Simulation summary

Within r²SCAN+rVV10, monoclinic ZnCu₂GeTe₂S₂ (space group C2, no. 5) is found to have a net magnetization of 0.0 μ_B/atom. tetragonal InZn₂AgS₄ (space group I-42m, no. 121) was studied in r²SCAN, where its volumetric mass density equals 4.56 g cm⁻³, its E_compound − E_competing phases equals 18 meV/atom and its cohesion energy equals 3.25 eV atom⁻¹. Within r²SCAN, orthorhombic CoScB₂ (space group Pnma, no. 62) is found to have a V/N of 10 Å3/atom. Within HSE06, monoclinic Sr₃P₂O₈ (space group C2/c, no. 15) is found to have a calculated E_g^dir of 6.87 eV. A dilute solid solution of copper in monoclinic CuV₁₅C₈ (space group Cm, no. 8) was studied in r²SCAN, where its dissolution energy of the dopant equals 2.37 eV, its dissolution energy per dopant atom at saturation equals 2.37 eV, its dopant relaxation volume equals -0.1 Å³ and its solute-vacancy binding energy equals 1.34 eV. tetragonal BiSm₂O₂ (space group I4/mmm, no. 139) was studied in r²SCAN+rVV10, where its resistivity scaling figure of merit ρ_0 × λ equals 27.1 10⁻¹⁶ Ω m², its resistivity–mean free path product along the most favorable axis equals 18.1 10⁻¹⁶ Ω m² and its spin polarization of the current (negative for minority spin) equals 0.00 %. trigonal Mo₂Te₃Se (space group P3m1, no. 156) was studied in r²SCAN+rVV10, where its net magnetization equals 0.0 μ_B/atom. monoclinic In₃YN₄ (space group Cm, no. 8) was studied in r²SCAN, where its hydrogenic donor ionization energy E_D equals 9.9 meV, its donor Bohr radius equals 57.5 Å and its static relative permittivity ε_r screening a point charge equals 12.7. A neutral vacant magnesium site in orthorhombic Ag₃MgBa₄ (space group Pmm2, no. 25) (under magnesium-rich conditions) was studied in PBEsol, where its E_form equals 0.3 eV. Within an optimally tuned hybrid, MgCN2 (space group R-3m) is found to have a calculated band gap of 6.5 eV. orthorhombic Ni₄CoY (space group Cmmm, no. 65) was studied in r²SCAN, where its average energy of a set of vacancies equals 1.62 eV. Within r²SCAN, tetragonal Zn₄Ir (110) (space group I4/m, no. 87) is found to have a surface energy γ of 1.1 J m-2. Within r²SCAN+rVV10, monoclinic ZnCu₂SiTe₂Se₂ (space group C2, no. 5) is found to have a volumetric mass density of 5.62 g cm⁻³, an E_compound − E_competing phases of 35 meV/atom and a cohesion energy of 3.47 eV atom⁻¹. triclinic W₂LaLiO₈ (space group P-1, no. 2) was studied in HSE06, where its calculated band gap equals 5.1 eV. orthorhombic SnGaCa₂ (space group Amm2, no. 38) was studied in r²SCAN, where its formation enthalpy equals -0.7 eV atom⁻¹. tetragonal ZnMgK₂F₆ (space group P4/mmm, no. 123) was studied in r²SCAN+rVV10, averaged at 300 K, where its average hole effective mass equals 2.15 m0. rhombohedral PbLiI₃ (space group R-3, no. 148) was studied in HSE06, where its calculated band gap equals 3.6 eV. rhombohedral BiAsTeSe₂ (space group R3m, no. 160) was studied in HSE06, where its calculated E_g^dir equals 0.46 eV and its calculated band gap with SOC equals 0.00 eV. Ba3Ir2O9 (space group R-3c) was studied in r²SCAN, where its energy cost of O₂ loss equals 2.14 eV per molecule and its mass of O₂ liberated in step 1 per unit mass of starting material equals 1.2 %. monoclinic Zr₄C₃ (space group C2/m, no. 12) was studied in PBEsol, where its net magnetization equals 0.0 μ_B/atom. Within LDA, rhombohedral ZrSc₈N₆ (space group R-3, no. 148) is found to have a shear modulus G of 81 GPa and a modulus of elasticity in tension of 205 GPa. Within r²SCAN+U, a neutral Ni vacancy in Ni2Te3O8 (space group C2/c) is found to have a change in net magnetic moment per vacancy of 2 μ_B. Within HSE06, tetragonal SnBeAg₂S₄ (space group I-4, no. 82) is found to have a calculated band gap of 2.1 eV. cubic Sn₂Ir (space group Fm-3m, no. 225) was studied in r²SCAN, where its shear modulus G equals 36 GPa and its modulus of elasticity in tension equals 99 GPa. tetragonal Ga₂GeTe (110) (space group I-42d, no. 122) was studied in RPBE (remark: relaxed again to a volume 10% larger than its try's), where its RPBE adsorption energy of O equals 0.35 eV, its RPBE-calculated adsorption energy E_ads for CO equals -0.05 eV and its relative adsorption energy E_ad(O) − E_ad(CO) at the RPBE level equals 0.40 eV. Within r²SCAN+rVV10, Ba4Bi4Se11 (space group Pnnm) is found to have a V/N of 31 Å3/atom. tetragonal Al₂Pd₃ (001) (space group I4/mmm, no. 139) was studied in r²SCAN, where its vacuum work function equals 4.8 eV. Within r²SCAN, a neutral vacant zinc site in tetragonal Zn₃Rh₄W (space group P4/mmm, no. 123) is found to have a change in net magnetic moment per vacancy of 0.00 μ_B. CuAu-I ordered GaInAs₂ was studied in HSE06 with spin-orbit coupling, where its calculated band gap equals 0.6 eV. Experiment gives Ga0.5In0.5As (alloy, F-43m) a band gap of 0.72 eV (polycrystal, 300 K, direct, n = 5e16 to 2.5e18 cm-3, photoconductivity). hexagonal TiAsH (10-10) (space group P-6m2, no. 187) was studied in r²SCAN+rVV10, where its surface energy γ equals 2.0 J m-2. Within HSE06, α-GeSe is found to have a calculated E_g^dir of 1.30 eV and a calculated band gap with SOC of 0.90 eV. Measurements on GeSe (Pnma) find a smallest direct gap of 1.15 eV (single crystal, room-temperature absorption) and a band gap of 1.2 eV (optical). Within r²SCAN, orthorhombic V₂Zn₃O₈ (space group Cmce, no. 64) is found to have a formation enthalpy of -2.2 eV atom⁻¹.